Simulation summary

r²SCAN+rVV10 gives SrGe2P2 (R-3m) (-1.5% uniaxial strain along [0001]) an a-axis length of 3.888 Å, a cell parameter along the c axis of 24.77 Å, a crystal density of 4.529 g/cm³, a ⟨dNN⟩ of 2.616 Å, a min. Ge–1NN distance of 2.515 Å and a longest Ge–neighbour distance in the first coordination sphere of 2.515 Å.
PBEsol gives Ti2Mn2Co2AlGe (P-4m2) an atomic volume of 12.0 Å3/atom.
AM05 gives MgLaNi2Sb2 (P-3m1) (remark: doubtful: it includes the strain energy of another functional's geometry) a formation energy of -0.64 eV/atom.
WC predicts that rhombohedral BaGeS2O8 (R-3m) (remark: doubtful: it includes the strain energy of another functional's geometry) has a formation energy of -1.77 eV/atom.
DD-RSH-CAM gives Xe (Im-3m) a theoretical band gap of 10.32 eV. In experiments on Xe (solid), the band gap is 9.28 eV (Wannier exciton series limit, exciton absorption spectra).
PBEsol predicts that tetragonal Ga4Fe5Mn (P4/mmm) has an a-axis length of 2.831 Å, a cell parameter along the c axis of 14.24 Å, a crystal density of 8.921 g/cm³ and a ⟨dNN⟩ of 2.448 Å.
HSE06@PBE gives tetragonal Ag2MgF12 (P-4m2) a theoretical band gap of 2.65 eV.
LDA gives HfTiTe4 (P2/c) (remark: doubtful: it includes the strain energy of another functional's geometry) a formation energy of -0.74 eV/atom.
r2SCAN predicts that Cr5Ir (P4/mmm) (-1% biaxial strain in the (100) plane) (remark: doubtful) has an atomic volume of 13.0 Å3/atom.
PBEsol predicts that rhombohedral Sn2AgSb (R-3m) has an electronic density of states near the Fermi level (within about 0.2 eV) of 0.426 states/eV per atom and an average vF of 9.517 10⁵ m/s.
HSE06 predicts that PbSiGe2 (Pmm2) has a formation energy of 0.24 eV/atom.
r2SCAN predicts that monoclinic Al2Mg3P4 (C2/c) (6 GPa) has a median photon energy hν for optical transitions of 5.024 eV.
r²SCAN+rVV10 predicts that C4H15B11Br6Sn (P-1) has a conduction-band effective mass of 0.93 m_0.
WC gives tetragonal tantalum dioxide (I41/amd) (remark: doubtful: it includes the strain energy of another functional's geometry) a formation energy of -2.64 eV/atom.
PBEsol predicts that orthorhombic FeMoSc (Imma) has a formation energy of -0.10 eV/atom.
PBEsol predicts that tetragonal Zn3Se2Te (I-4m2) (uniaxial strain ∥ [100]: +3%, transverse dimensions constant) has a theoretical band gap of 0.80 eV.
SevenNet-l3i5 (machine-learned potential) gives Hf6ZrTiO2 (P4/mmm) an elastic stiffness constant C44 of 38.48 GPa, a Poisson's ratio (Hill) of 0.347, a longitudinal wave velocity of the polycrystalline aggregate of 3.863 km s⁻¹, a transverse elastic wave velocity in the polycrystal of 1.871 km s⁻¹ and a Debye temperature derived from elastic moduli of 240.3 K.
LDA predicts that rhombohedral Te2Se (R3m) (0.5 GPa) has a theoretical lowest direct bandgap of 0.612 eV.
PBEsol predicts that CePt2Zn3 (P6/mmm) has an atomic volume of 17.1 Å3/atom.
r²SCAN+SOC predicts that trigonal ordered Ta0.25Nb1.75N (P3m1) has an atomic volume of 13.6 Å3/atom.
rev-vdW-DF2 gives rhombohedral CrAs2Se6 (R3) (+2.4% biaxial strain parallel to (0001)) a strain perpendicular to the (0001) plane of -0.985 %.
PBEsol gives Rh5Ge (C2/m) an electronic density of states near the Fermi level (within about 0.2 eV) of 1.156 states/eV per atom.
r²SCAN+D3(BJ) gives triclinic C12H8N2Te4 (P-1) (0.5 GPa) an electronic density of states near the Fermi level (within about 0.4 eV) of 0.084 states/eV per atom.
AM05 predicts that Ca3RuS6 (R-3c) (remark: doubtful: it includes the strain energy of another functional's geometry) has a formation energy of -1.16 eV/atom.
HSE06 predicts that trigonal NaKCsP (P-3m1) has a theoretical lowest direct bandgap of 1.110 eV.
PBEsol+DMFT gives hexagonal Pt6CrV (P-6m2) a theoretical band gap of 0.00 eV.
HSE06 gives orthorhombic Zn4CdS3Te2 (Imm2) a theoretical band gap of 1.58 eV.
r2SCAN predicts that monoclinic Pb5Y4Ge (C2/m) has an atomic volume of 28.3 Å3/atom.
r2SCAN gives tetragonal diplatinum silicide (+3.6% biaxial strain parallel to (100)) an atomic volume of 15.8 Å3/atom. In the lab, unstrained Pt2Si (I4/mmm) shows a volume of 15.49 Å³/atom (diffraction).
rev-vdW-DF2 predicts that As4Te3S3 (Cm) (remark: doubtful) has a conduction-band effective mass of 0.21 m_0.
PBEsol predicts that trigonal GaAlNBi (P3m1) has a formation energy of -0.12 eV/atom.
MS-B86bl predicts that TiMoAs (P-62m) (remark: doubtful: it includes the strain energy of another functional's geometry) has a formation energy of -0.67 eV/atom.